First-principles data

ST12 Si by GGA-PBE => total (electronic + ionic) dielectric constant 23.3 [experiment: Si (Fd-3m): static permittivity 11.9 (DC)]
tetragonal HfO3Sr by GGA-PBEsol => mass density 7.763 g cm⁻³, average nearest-neighbor distance ⟨dNN⟩ 2.170 Å, unit cell dimension a 5.708 Å, cell length c 8.250 Å, d_min(Hf–any atom) 2.063 Å [experiment: HfO3Sr (perovskite): density 7.74 g/cm³ (from unit-cell volume)]
LiPd2Sn (space group Fm-3m) by optB88-vdW => average volume per atom 16.0 Å³ per atom [experiment: volume 15.36 Å³/atom (diffraction)]
Cs2F6MoNa (space group Fm-3m), +2.4% biaxial strain parallel to (111), zero out-of-plane strain by GGA-PBE => minimum optical phonon frequency ω_min at the Γ point (imaginary modes negative) 60.02 cm^-1
Tl3AsS3 (space group R3m) by PET-OMat-S (machine-learned potential) => average volume per atom 29.2 Å³ per atom [experiment: volume 26.41 Å³/atom (diffraction)]
SrTe6Zr, sheet, in-plane εxx = εyy = -0.75% by GGA-PBEsol (remark: doubtful) => work function φ 4.31 eV
Ge3Si2Sn (space group Imm2), (001) biaxial strain, ε = -2.4% by MACE-MPA-0 (machine-learned potential) => minimum optical phonon frequency ω_min at the Γ point (imaginary modes negative) 73.83 cm^-1
GaSb (space group R-3m) by GGA-PBE => N(E) within ~0.2 eV of EF 0.541 states/eV per atom, mean Fermi velocity ⟨vF⟩ 12.07 10⁵ m/s
CuO2Zn (space group R3m) by SevenNet-l3i5 (machine-learned potential) => average volume per atom 12.2 Å³ per atom
CMg2Na2S (space group P4mm), (001) biaxial strain, ε = +0.75% by SevenNet-l3i5 (machine-learned potential) => strain energy Es 0.477 meV per atom, average in-plane stress (tensile positive) 0.546 GPa
Mo2N6TaW3 (space group P3m1), +1.6% biaxial strain parallel to (0001), zero out-of-plane strain by r²SCAN => average nearest-neighbor distance ⟨dNN⟩ 2.199 Å, smallest first-neighbour distance of molybdenum 2.233 Å, maximum first-shell Mo–neighbour separation r_max 2.266 Å
cubic perovskite BaGeO3, initial space group: Pm-3m by r²SCAN => calculated band-gap energy 0.00 eV
Ag2F5Li3 (space group I4/mmm) by GGA-PBEsol => unit cell dimension a 2.938 Å, cell length c 24.03 Å, mass density 5.310 g cm⁻³, average nearest-neighbor distance ⟨dNN⟩ 2.042 Å, smallest first-neighbour distance of silver 2.336 Å, maximum first-shell Ag–neighbour separation r_max 2.336 Å
La2Mn2I (space group P-6m2) by GGA-PBE => average volume per atom 26.1 Å³ per atom
CeZn5 (space group P6/mmm) by GGA-PBEsol => average volume per atom 16.7 Å³ per atom [experiment: volume 18.06 Å³/atom (diffraction)]
HfO4Si (space group C2221), using the GeSiO4 cell parameters by GGA-PBEsol => directionally averaged hole effective mass (harmonic mean) 2.916 m_e
Ge9Si (space group I-4m2), -2.4% biaxial strain in the (001) plane by GFN1-xTB (tight binding) => strain energy Es 9.768 meV per atom, average in-plane stress (tensile positive) -2.746 GPa
α-BrNTi, +1.5% biaxial strain parallel to (001), zero out-of-plane strain by LDA+U (remark: doubtful) => directionally averaged hole effective mass (harmonic mean) 0.345 m_e
BiLiO3 (space group R-3c), using the LiNbO3 cell parameters by GGA-PBE => calculated Eg^dir 1.208 eV [experiment: unstrained BiLiO3 (Pccn): band gap 1.63 eV]
HfN3TiZr (space group P3m1), (0001) biaxial strain, ε = +0.8% by DFT-LDA => average volume per atom 10.8 Å³ per atom
HfRuSi (space group F-43m) by GGA-PBEsol (remark: without LO-TO splitting) => highest phonon wavenumber at q = 0 (without LO–TO splitting) 237 cm^-1
GaTi3 (space group I4/mmm) by GGA-PBEsol => mass density 5.604 g cm⁻³, average nearest-neighbor distance ⟨dNN⟩ 2.740 Å, unit cell dimension a 3.875 Å, cell length c 8.420 Å, d_min(Ga–any atom) 2.740 Å
Mn2AuAl (space group Pmmm), +1.5% biaxial strain in the (001) plane, other dimensions held by GGA-PBEsol => N(E) within ~0.2 eV of EF 0.801 states/eV per atom, mean Fermi velocity ⟨vF⟩ 3.059 10⁵ m/s, spin polarization near the Fermi level -48.92 %, largest local magnetic moment (spin contribution) 3.045 μ_B, average in-plane stress (tensile positive) 3.654 GPa
HfN6Ti3Zr2 (space group Cm), (001) biaxial strain, ε = +3% by LDA (VWN) => N(E) within ~0.4 eV of EF 0.411 states/eV per atom